First-principles data

Within r²SCAN, BiNbO4 [C2/c] is found to have a shear modulus G of 50 GPa and an E of 134 GPa.
Within LDA, Hf<sub>2</sub>RhIr [No. 63] is found to have a shear modulus G of 72 GPa and an E of 195 GPa.
PdGe<sub>2</sub> [No. 225] was studied in r²SCAN, where its shear modulus G equals 9 GPa and its E equals 26 GPa.
Within r2SCAN+rVV10, CsIn<sub>3</sub>Te<sub>4</sub> [No. 15] is found to have a shear modulus G of 7 GPa and an E of 19 GPa.
Within r2SCAN+rVV10, NaNO<sub>2</sub> [No. 44] is found to have a shear modulus G of 13 GPa and an E of 35 GPa.
Pt<sub>2</sub>InBi [No. 187] was studied in r2SCAN+rVV10, where its shear modulus G equals 41 GPa and its E equals 111 GPa.
AlB2-type TaB<sub>2</sub> was studied in PBEsol, where its shear modulus G equals 215 GPa and its E equals 527 GPa. Measurements on TaB2 (P6/mmm) find a shear modulus of 228 GPa (powder) and a Young's modulus of 550 GPa.
Nd<sub>7</sub>Cu<sub>8</sub>O<sub>16</sub> [No. 139] was studied in r²SCAN, where its shear modulus G equals 60 GPa and its E equals 159 GPa.
KFePt<sub>2</sub>O<sub>6</sub> [No. 162] was studied in r2SCAN+U, where its shear modulus G equals 25 GPa and its E equals 64 GPa.
Within r2SCAN+rVV10, Pt<sub>2</sub>InSe<sub>3</sub> [No. 164] is found to have a shear modulus G of 31 GPa and an E of 80 GPa.
Within r2SCAN+U, Na2PbNiO4 [Pbcm] is found to have a shear modulus G of 52 GPa and an E of 135 GPa.
WCl<sub>3</sub> [No. 193] was studied in r2SCAN+U+rVV10, where its shear modulus G equals 6 GPa and its E equals 15 GPa.